DFT results

* trigonal MnVAsO6 [P312, No. 149]: r²SCAN+U formation enthalpy -1.9 eV atom⁻¹
* monoclinic Na3Nb3O6(BO3)2 [Cm, No. 8]: r²SCAN formation enthalpy -2.7 eV atom⁻¹
* tetragonal Ba2HfMoO6 [I4/mmm, No. 139]: r²SCAN+U formation enthalpy -3.2 eV atom⁻¹
* rhombohedral Li3Ta2S4Cl [R-3m, No. 166]: r²SCAN formation enthalpy -1.5 eV atom⁻¹
* monoclinic V6O13 (hexavanadium tridecaoxide) [Cm, No. 8]: r²SCAN formation enthalpy -2.6 eV atom⁻¹ [expt.: V6O13 (C2/m): formation enthalpy = -1062 kcal/mol (298 K)]
* orthorhombic BaBe4O5 [Fmm2, No. 42]: r²SCAN formation enthalpy -2.9 eV atom⁻¹
* tetragonal V4Se4S5I4 [P4/nmm, No. 129]: r²SCAN+rVV10 formation enthalpy -0.7 eV atom⁻¹
* Hf(SeO3)2 [P21/c]: GGA-PBE formation enthalpy -1.7 eV atom⁻¹
* cubic Cs2PbBr6 [Fm-3m, No. 225]: GGA-PBE formation enthalpy -1.1 eV atom⁻¹
* orthorhombic BeNiMnO4 [Pnma, No. 62]: r²SCAN+U formation enthalpy -2.0 eV atom⁻¹
* hexagonal Fe3Al (triiron aluminide) [P63/mmc, No. 194]: GGA-PBE formation enthalpy -0.2 eV atom⁻¹ [expt.: Fe3Al (Fm-3m): formation enthalpy = -78 kJ/mol (assessed experimental data)]
* orthorhombic CaYRh [Pnma, No. 62]: r²SCAN formation enthalpy -0.5 eV atom⁻¹
* rhombohedral TlIn(CN2)2 [R-3m, No. 166]: r²SCAN+rVV10 formation enthalpy 0.0 eV atom⁻¹
* tetragonal Fe2ZnP2 [P-4m2, No. 115]: r²SCAN+rVV10 formation enthalpy -0.2 eV atom⁻¹
* hexagonal InNbTe2 [P-6m2, No. 187]: r²SCAN formation enthalpy -0.4 eV atom⁻¹
* orthorhombic Ti3VB5O [Cmcm, No. 63], ISPIN = 1: r²SCAN formation enthalpy -1.4 eV atom⁻¹
* RbLuF4 [P4/mmm]: GGA-PBE formation enthalpy -3.6 eV atom⁻¹
* CsZnGaTe3 [C2221]: r²SCAN formation enthalpy -0.7 eV atom⁻¹
* Sc3ZnB4 [P-6m2]: r²SCAN formation enthalpy -0.7 eV atom⁻¹
* cubic ZrCu2Zn [Fm-3m, No. 225]: r²SCAN formation enthalpy -0.2 eV atom⁻¹
* tetragonal NiPdHg4 [P4/mmm, No. 123]: r²SCAN formation enthalpy 0.0 eV atom⁻¹
* monoclinic Fe3O2F5 [Cc, No. 9]: r²SCAN+U formation enthalpy -2.3 eV atom⁻¹
* hexagonal Ni2AsSe [P-6m2, No. 187]: r²SCAN formation enthalpy -0.3 eV atom⁻¹
* orthorhombic BaZr2SnS6 [Pmc21, No. 26]: r²SCAN formation enthalpy -1.7 eV atom⁻¹